Simulation summary

formula	space group	functional	bulk modulus [GPa]	lab value
NiSO4·H2O	C2/c	PBEsol	70	bulk modulus = 60 GPa (monoclinic kieserite type (alpha), high-pressure crystallography)
AlB2-type zirconium diboride	-	PBE0	254	bulk modulus = 240.1 GPa (single crystal, 300 K, rectangular parallelepiped resonance)
PrAlO3	R-3c	BLYP	174	-
Ru3Ba4O10	Cmce, no. 64	PET-OMat, Reuss's bound at 300 K, on a structure that the potential relaxed and DFT didn't	86	bulk modulus = 113.3 GPa (X-ray diffraction to 5.4 GPa)
KNbO3 (potassium niobate)	Pm-3m, no. 221	revPBE+D3	178	KNbO3 (orthorhombic, Amm2): bulk modulus = 143 GPa (300 K, isothermal, Murnaghan fit up to 12 GPa, X-ray diffraction under pressure)
YAB (YAB)	R32, no. 155	HSE06	204	-
LuNi2B2C (lutetium nickel borocarbide)	I4/mmm, no. 139	vdW-DF2	162	-
GaTi2N	P63/mmc, no. 194	vdW-DF-cx	170	bulk modulus = 189 GPa (anvil cell compression)